Calculated properties

Zr₃Si₅C₄Ge₄ [P3m1], at p = 5 GPa by PBEsol => computed energy gap 0.00 eV
Mg₃GeO₄ [Cmmm] by PBE+D3(BJ) => computed energy gap 1.80 eV
silver gallium aluminum sulfide (Ag₂GaAlS₄) [C2] by HSE03 => computed energy gap 2.45 eV
BiSbTe3, sheet, +3.2% biaxial strain in its plane by WC => computed energy gap 0.48 eV
Al₅As₄Sb [R3m], at the lattice parameters of Ga₅As₄Sb by PBEsol => computed energy gap 0.61 eV
WNbS₂Te₂ [P6̄m2], strained +5.4% in shear between [112̄0] and [11̄00] by LDA => computed energy gap 0.00 eV
AlBNP [P6̄m2], (0001)-plane biaxial strain: +1.5% by LDA => computed energy gap 0.50 eV
Sn4S3Se4Te [P3m1] by r2SCAN+D3(BJ) => computed energy gap 0.00 eV
CdK₂SiSe₄ [I4̄], +1% uniaxial deformation along [110] by HSEsol => computed energy gap 2.81 eV
2H-WSe₂ by r²SCAN => computed energy gap 1.10 eV; vs experiment: band gap = 1.2 eV (2H)
2H-SiC [P6₃mc], (0001)-plane biaxial strain: +1.5%, cell clamped out of plane by GW (G0W0 from LDA) => computed energy gap 3.32 eV; vs experiment: unstrained SiC (2H, P63mc): band gap = 3.3 eV (298 K, indirect, approximate)
MgZn2S3 [P3m1] by PBE0 => computed energy gap 4.45 eV
Pt3Zn3Sn2 [P-6m2], -1.5% biaxial strain in the (0001) plane by PBEsol => computed energy gap 0.00 eV
Ga₅In₃TeSe₇ [Cm], (100)-plane biaxial strain: +1.6% by HSE06@PBE => computed energy gap 0.73 eV
sodium iron oxide (Na₂FeO₄) [Cmcm], (001)-plane biaxial strain: -2.4%, cell clamped out of plane by HSE06 => computed energy gap 2.85 eV
GaB₂As₃ [Imm2], (001)-plane biaxial strain: +0.5% by HSE06@PBE => computed energy gap 1.19 eV
Ti-Ta-Mo compound TiTaMo₂ [Pmmm] by LAK => computed energy gap 0.00 eV
GeSiO₄ [Cmmm], +1.6% uniaxial deformation along [100] by GW (G0W0 from PBE) => computed energy gap 5.43 eV
mercury zinc sulfide (HgZnS₂) [Cm], +3% uniaxial deformation along [010], cell otherwise fixed by r²SCAN => computed energy gap 0.88 eV
Ba-Zn-Ga compound BaZn₂Ga₂ [P4/nmm] by PBEsol => computed energy gap 0.00 eV
Ta3O2 [Aem2] by PBE => computed energy gap 0.00 eV
sodium oxide (Na₂O) [Pn3̄m], at the lattice parameters of Ag₂O by HSE06 => computed energy gap 2.05 eV
wurtzite ZnTe by rSCAN => computed energy gap 1.64 eV; vs experiment: ZnTe (P63mc): band gap = 2.3 eV (nanostructure, micro-photoluminescence of single nanowires at room temperature)
hafnium oxide (HfO₂) [P4₂/nmc] by r²SCAN => computed energy gap 5.23 eV; vs experiment: HfO2 (amorphous): band gap = 5.7 eV (electron energy loss spectroscopy)